Calculated properties

Within r2SCAN, Sc5Ir3 (No. 193) is found to have an average volume per atom of 19.1 Å³/atom.
Mg18Zn18OSe17S18 (No. 156) was studied in r2SCANh, where its average volume per atom equals 22.3 Å³/atom.
Li4Ni3Mn3W2O16 (No. 8) was studied in r2SCAN+U, where its average volume per atom equals 10.2 Å³/atom.
Within HSE06, luzonite-type InGa3P4 is found to have an average volume per atom of 21.6 Å³/atom.
Na8Tl7Ni8GaF48 (No. 149) was studied in HSE06, where its average volume per atom equals 14.1 Å³/atom.
CaSnSiO5 (No. 15) was studied in r2SCAN, where its average volume per atom equals 12.2 Å³/atom. Experiment gives CaSnSiO5 (C2/c) a volume of 12.16 Å³/atom (diffraction).
Within r2SCAN, MgBeSn2P4 (I-4) is found to have an average volume per atom of 22.3 Å³/atom.
Within HSE06+D3, AsTe16Se7O56 (No. 8) is found to have an average volume per atom of 14.9 Å³/atom.
Within r2SCAN, ZrFe15P64 (No. 5) is found to have an average volume per atom of 14.4 Å³/atom.
AlOI (No. 29) was studied in r2SCAN+rVV10, where its average volume per atom equals 22.6 Å³/atom.
Within r2SCAN, Pr7Nb8VO32 (C2) is found to have an average volume per atom of 13.3 Å³/atom.
Within r2SCAN+rVV10, Bi2O2Te (No. 139) is found to have an average volume per atom of 20.1 Å³/atom.
Within r2SCAN+U, Zn3CoFe8O16 (No. 160) is found to have an average volume per atom of 10.7 Å³/atom.
CaYIn (No. 194) was studied in r2SCAN, where its average volume per atom equals 29.2 Å³/atom.
Within optB86b-vdW, Pb2Bi2Po2S3 (No. 164) is found to have an average volume per atom of 30.0 Å³/atom.
WC-type VN was studied in r2SCAN, where its average volume per atom equals 8.5 Å³/atom. As measured, VN (Fm-3m) has a volume of 8.82 Å³/atom (293 K, diffraction).
Within r2SCAN, Mg2CrIr5B2 (No. 127) is found to have an average volume per atom of 12.9 Å³/atom.
chalcopyrite CaGeN2 was studied in r2SCAN+rVV10, where its average volume per atom equals 13.0 Å³/atom.
Mg2AuGa (No. 11) was studied in r2SCAN, where its average volume per atom equals 18.6 Å³/atom.
Within r2SCAN+rVV10, Co3Pt7 (No. 12) is found to have an average volume per atom of 14.1 Å³/atom.
Within r2SCAN+rVV10, Cu2MgSiTe3Se (No. 8) is found to have an average volume per atom of 25.9 Å³/atom.
Within r2SCAN+rVV10, HfTiInN (No. 164) is found to have an average volume per atom of 15.4 Å³/atom.
Nd2Sn2O7 (P21/c) was studied in r2SCAN, where its average volume per atom equals 14.3 Å³/atom.
Within r2SCAN, CdZn4S5 (P63mc) is found to have an average volume per atom of 20.7 Å³/atom.